Computed values

We ran vdW-DF on rhombohedral HfGe4SiN8 in R3m and found that its calculated band-gap energy is 1.49 eV.
When monoclinic La2GeCN4F2 in C2/m is calculated with PBEsol, the calculated band-gap energy is 2.02 eV.
We ran mBEEF on tetragonal GaSr2SbO6 in I4/m and found that its calculated band-gap energy is 1.91 eV. Experiment gives GaSr2SbO6 (I4/m) a band gap of 3.83 eV (B-site ordered tetragonal double perovskite, powder, 300 K, diffuse reflectance).
We ran BEEF-vdW on Mg4Se3Te in R3m and found that its calculated band-gap energy is 1.65 eV.
When monoclinic Mg3BeS4 in Cm is calculated with r²SCAN, the calculated band-gap energy is 4.01 eV.
We ran LC-ωPBE on cubic Ru2ZrSi in Fm-3m (-1% uniaxial strain along [001]) and found that its calculated band-gap energy is 5.01 eV.
We ran HSE06 on VMo2AlC2 in P63/mmc and found that its calculated band-gap energy is 0.00 eV.
When rhombohedral Mg3ZnS3Se in R3m is calculated with sX-LDA, the calculated band-gap energy is 2.86 eV.
When trigonal Ti2Hf2SSe7 in P3m1 is calculated with r²SCAN+D3(BJ) (remark: doubtful: the gap is so narrow that the bands may be crossed or inverted), the calculated band-gap energy is 0.04 eV.
We ran LDA on NiAs-type magnesium telluride (+4.5% shear strain between [1-100] and [11-20]) and found that its calculated band-gap energy is 0.77 eV. In the lab, unstrained MgTe (F-43m) shows a band gap of 3.67 eV (2 K).
We ran HSE06 on tetragonal Al2CuTi3 in P4/mmm and found that its calculated band-gap energy is 0.00 eV.
When tetragonal ordered Cd0.5Zn0.5Se in I-42d is calculated with GW (G0W0@r²SCAN), the calculated band-gap energy is 1.97 eV. Measurements on Cd0.5Zn0.5Se (alloy, F-43m) find a band gap of 2.1 eV (experimental value quoted from Adachi's 2009 compilation).
When monoclinic AgSrO2 in C2/m (+2.4% uniaxial strain along [001], other dimensions held) is calculated with SOGGA11-X, the calculated band-gap energy is 3.31 eV.
When tetragonal In4P2AsSb in I-42m is calculated with HSE06, the calculated band-gap energy is 0.62 eV.
When Ga2NAs in P3m1 (+0.5% biaxial strain in the (0001) plane) is calculated with HSE06, the calculated band-gap energy is 0.00 eV.
When orthorhombic Ni4Sr2Si3Ge in Amm2 is calculated with r²SCAN+rVV10, the calculated band-gap energy is 0.00 eV.